DFT results

| crystal | space group | case | theory | remark | result | measured |
|---|---|---|---|---|---|---|
| CoNi4Zn2Si8 (cobalt nickel zinc silicide) | #87 | - | r2SCAN | - | bulk modulus 165 GPa | - |
| AuLiGe2Cl6 | #1 | - | r2SCAN | - | electronic permittivity by r2SCAN 3.19 | - |
| intermetallic ScTc2 | #227 | - | r2SCAN with the coupling to phonons | - | Sommerfeld coefficient γ in r2SCAN 14.17 mJ/(mol K²) | - |
| TlAgZn2As2Se4S2 | I222 | (011) surface | r2SCAN | may be polar | surface energy 0.41 J/m² | - |
| Ga2CdGeAs4 | #31 | - | r2SCAN+rVV10 | - | net magnetic moment 0.00 μB per atom | - |
| ZnGa3HfN5 | R3m | temperature: 300 | Boltzmann equation in r2SCAN+rVV10 | - | mean lattice thermal conductivity in r2SCAN with dispersion forces at 300 K 23.7 W/(m K); lattice thermal conductivity in its worst direction at 300 K by the Boltzmann equation in r2SCAN 11.33 W/(m K); ratio of the best direction's lattice thermal conductivity to the worst's at 300 K by the Boltzmann equation in r2SCAN 2.63; mean width of the phonons, as a share of their frequency, at 300 K by the Boltzmann equation in r2SCAN 1.24 %; share of the lattice thermal conductivity that is tunnelling between modes at 300 K by the Boltzmann equation in r2SCAN 0.69 % | - |
| MnV3Cl8 (manganese vanadium chloride) | #164 | - | r2SCAN+U+rVV10 | - | net magnetic moment 0.00 μB per atom | - |
| monoclinic Ga2O3 | - | temperature: 300 | PBEsol | - | lattice thermal conductivity along c at 300 K by the Boltzmann equation in PBEsol 15.57 W/(m K) | thermal conductivity 0.2 W/(cm K) (β) |
| NaSr2SbO | P4/mmm | carriers: both | HSE06 with spin-orbit coupling where it matters, averaged at 300 K, over all directions | - | mean hole mass in HSE06 0.20 mₑ | - |
| NbBe2C2 (niobium beryllium carbide) | #194 | spin-orbit: if heavy | r2SCAN with the coupling to phonons | - | Sommerfeld coefficient γ in r2SCAN, with any correction for spin-orbit coupling 10.26 mJ/(mol K²) | - |
| CaAl2O4 (calcium aluminum oxide) | #227 | - | r2SCAN | - | density 3.49 g/cm³; energy above competing phases 148 meV/atom; cohesive energy 6.13 eV/atom | CaAl2O4 (phase not stated): density 2.981 g/cm³ (298 K, monoclinic) |
| LiHg2GaSe4 (lithium mercury gallium selenide) | #121 | temperature: 300 | r2SCAN+rVV10 | - | lattice thermal conductivity along c at 300 K by the Boltzmann equation in r2SCAN 0.49 W/(m K) | - |
| ordered In0.2Al0.8N | #4 | - | r2SCAN+rVV10 | - | bulk modulus 197 GPa | - |
| CsOF8P | #11 | element: O | the Bethe-Salpeter equation for an X-ray absorption spectrum (on r2SCAN's bands) | - | cross-section at the first peak of the O K edge by the Bethe-Salpeter equation 10.48 Mb | - |
| BaS8 (barium sulfide) | #5 | - | r2SCAN | - | shear modulus 7 GPa; Young's modulus 18 GPa | - |
| ZrSc3C3O | #166 | - | r2SCAN | - | net magnetic moment 0.00 μB per atom | - |
| NaLuF4 (sodium lutetium fluoride) | #125 | - | r2SCAN | - | electronic permittivity 2.19; lowest optical vibration at Γ 80 cm⁻¹; highest vibration at Γ, with the longitudinal shift 479 cm⁻¹ | - |
| VMn2Co3Ge3 | Amm2 | (131) surface | r2SCAN | - | surface energy 1.55 J/m² | - |
| ScCrB2O6 | #148 | temperature: 300, mass of: Sc, mass: 96.0 | Boltzmann equation in the hybrid HSE06, with Sc's mass set to 96 | - | mean width of the phonons, as a share of their frequency, at 300 K by the Boltzmann equation in HSE06, with one element's mass changed 0.79 %; share of the lattice thermal conductivity that is tunnelling between modes at 300 K by the Boltzmann equation in HSE06, with one element's mass changed 1.48 %; share of the heat-carrying phonons' scattering that is by four-phonon collisions at 300 K by the Boltzmann equation in HSE06, with one element's mass changed 2.8 %; free path beyond which half of the heat is carried at 300 K by the Boltzmann equation in HSE06, with one element's mass changed 73.7 nm | - |
| CsBiO2 (cesium bismuth oxide) | #15 | - | r2SCAN+rVV10 | - | volume 23.4 Å³ per atom | - |
| hP6-WB2 | - | (11-20) slab | r2SCAN | - | surface energy 3.63 J/m² | - |
| MgMnC2O6 | #148 | - | r2SCAN+U | - | density 3.38 g/cm³; energy above competing phases -1 meV/atom | - |
| KBO2 | #167 | wavelength: 200, thickness: 1200, diameter: 40, bias: 3, gap: HSE06, bands: semilocal | AMSET (on r2SCAN's bands) | - | mobility of electrons in the photodiode 12.0 cm²/(V s); mobility of holes in the photodiode 0.8 cm²/(V s) | - |
| YCuC (yttrium copper carbide) | #131 | gap: HSE06 | r2SCAN, with independent particles | - | thickness for an optical density of 3 at 193 nm 70 nm; film's refractive index n at 193 nm 1.77; film's extinction coefficient k at 193 nm 1.54 | - |
| La3Ca2GeAs2N | #63 | temperature: 300, bands: hse06, doping: 20 | r2SCAN's bands fitted to HSE06's (with spin-orbit coupling) | - | band gap of the bands used, in HSE06 with spin-orbit coupling, negative for an overlap -0.09 eV | - |
| Nowotny–Juza ZnLiP | - | - | r2SCAN | - | calculated band gap 1.58 eV | band gap 2.04 eV (optical measurement at room temperature) |
| Sn3Te2Se | #62 | - | phonons at Γ and the response to a field (r2SCAN+rVV10) | - | static permittivity, as AMSET was given it 35.0; polar phonon's effective energy 18 meV | - |
| GeSb4SiO13B2 | #1 | - | HSE06 | - | volume 22.2 Å³ per atom | - |
| Ba2InUS6 (barium indium uranium sulfide) | #14 | - | HSE06 | - | calculated least direct gap 2.27 eV | - |
| ScSbO4 | Cmmm | temperature: 300 | r2SCAN | - | lattice thermal conductivity in its best direction at 300 K by the Boltzmann equation in r2SCAN 52.64 W/(m K); mean lattice thermal conductivity with one isotope of each element at 300 K by the Boltzmann equation in r2SCAN 34.48 W/(m K); share of the heat-carrying phonons' scattering that is by four-phonon collisions at 300 K by the Boltzmann equation in r2SCAN 3.7 %; free path beyond which half of the heat is carried at 300 K by the Boltzmann equation in r2SCAN 62.8 nm; lattice thermal conductivity along a at 300 K by the Boltzmann equation in r2SCAN 19.92 W/(m K); lattice thermal conductivity along b at 300 K by the Boltzmann equation in r2SCAN 30.28 W/(m K) | - |
| intermetallic LaAg8Al4 | #139 | - | r2SCAN | - | density 7.84 g/cm³; energy above competing phases -3 meV/atom; cohesive energy 3.39 eV/atom; states at Fermi level 0.35 per eV per atom | - |
| ThIrSn | P-62m | - | LDA | - | bulk modulus 155 GPa | - |